Task: estimate the MACE-MPA-0 (machine-learned potential) result for a tellurium-on-antimony substitution (site 4 of 6) in InGaAlSb₃ (#25) (1/12 substitution).
Answer: energy of substitution -0.07 eV

Q: What does GFN1-xTB (tight binding) give for Cl substituting for Se (next to 1 Mo and 2 W) in TaW2MoSe8 (Pmm2) (1 in 16) (remark: doubtful: the average over energy may be far from the value at the Fermi level itself, and can even change the other way)?
A: The density of states within about 0.4 eV of the Fermi energy is 0.226 states/eV per atom.

Q: What does PBE+D3(BJ) give for AlIn₅Ga₂Te₃Se₅ (#6)?
A: The E_form is -0.40 eV atom⁻¹.

Q: What does DFT-PBE give for Cd₂ZnSSe₂(010) surface (#8) (slab thickness = 6.3 Å)?
A: The EA is 4.10 eV.

Task: estimate the r2SCAN+rVV10 result for a selenium-on-tellurium substitution (site 4 of 5) in Zr₃STe₅ (#156) (1/20 substitution).
Answer: density of states within about 0.4 eV of the Fermi energy 0.241 states/eV per atom

Task: estimate the DFT-PBE result for a neutral vacant tungsten site in ReO3-type WO₃ (supercell of 32 atoms).
Answer: total spin magnetic moment of the cell 6.001 μB and max. atomic spin moment m_s 0.698 μB

Task: estimate the DFT-PBE result for SiO₂ (#5).
Answer: a 7.698 angstrom, b-axis length 12.11 angstrom and unit-cell edge length c 4.981 angstrom

Task: estimate the vdW-DF-cx result for ScInO₃ (#161) (remark: doubtful: it includes the strain energy of another functional's geometry).
Answer: E_form -2.70 eV atom⁻¹

Q: What does SevenNet-l3i5 (machine-learned potential) give for Bi₂O₂Se (#139)?
A: The E_form is -0.98 eV atom⁻¹.
In the lab, it shows a formation enthalpy of -438 kJ/mol (give or take 0.035, at 298 K, from decomposition pressures).

Task: estimate the DFT-PBEsol result for Ga₅P₂As₃(010) surface (#8) (slab thickness = 5.9 Å).
Answer: ionization potential 5.15 eV

Task: estimate the PBE+D3(BJ) result for a sheet of Bi2O2BrCl (Imma) (2 layers).
Answer: EA 4.80 eV

Q: What does HSE06@PBE give for ZnTe(101̄0) surface (#186) (slab thickness = 11.1 Å)?
A: The computed lowest direct band-gap energy E_dir is 2.172 eV.
When bulk ZnTe (zincblende, F-43m) is measured, the band gap is 2.28 eV (300 K).

Q: What does r2SCAN+rVV10 give for a neutral In vacancy in InGaAl2N4 (P-42m) (32-atom cell)?
A: The total spin magnetic moment of the cell is 3 μB and the max. atomic spin moment m_s is 0.511 μB.

Q: What does DFT-r2SCAN give for a neutral vacant aluminum site in Ga₂AlAsSb₂ (#156) (24-atom host supercell, chemical potentials taken from the elemental phases) (remark: doubtful)?
A: The ΔE_f is 2.56 eV.

Task: estimate the DFT-PBEsol result for cubic InN(110) surface (slab thickness = 10.6 Å).
Answer: surface formation energy 1.46 J/m²

Q: What does PBE+D3(BJ) give for an ultrathin sheet of Sb₂OS₂ (#129) (layer number N = 1)?
A: The EA is 4.12 eV.

Task: estimate the DFT-r2SCAN result for Ga substituting for Si in HfSiC2 (R3m) (1 in 7) (remark: doubtful: it includes the strain energy of another functional's geometry).
Answer: energy of substitution 1.62 eV

Q: What does rSCAN give for a phosphorus-on-sulfur substitution in spinel Co₃S₄ (x_P = 12.5%)?
A: The density of states within about 0.4 eV of the Fermi energy is 0.653 states/eV per atom.

Q: What does PET-OMat-S (machine-learned potential) give for PtPdGe2 (Pmc21)?
A: The Hill-averaged shear modulus G_H is 46.40 GPa and the polycrystalline Young's modulus (Hill) is 124.6 GPa.

Q: What does DFT-r2SCAN give for SbPbAsO₆ (#149)?
A: The E_form is -1.52 eV atom⁻¹.

Task: estimate the DFT-PBEsol result for an ultrathin sheet of TaMoSe₄ (#8) (layer number N = 1) (remark: doubtful: it includes the strain energy of another functional's geometry).
Answer: E_form -0.74 eV atom⁻¹

Task: estimate the PBEsol+U result for the (10-10) surface of RbFeMo2O8 (P-3m1) (9.7 Å film).
Answer: max. atomic spin moment m_s 3.237 μB

Q: What does vdW-DF2 give for Cr substituting for Mn in NaMnSb (P4/nmm) (1 in 8) (remark: doubtful: the moment doesn't fit the electron count, so bands are partly filled on this k-mesh)?
A: The computed E_LUMO − E_HOMO is 0.000 eV.

Task: estimate the AM05 result for a neutral vacant nickel site in fluorite-type NiSi₂ (supercell of 24 atoms).
Answer: density of states within about 0.4 eV of the Fermi energy 0.286 states/eV per atom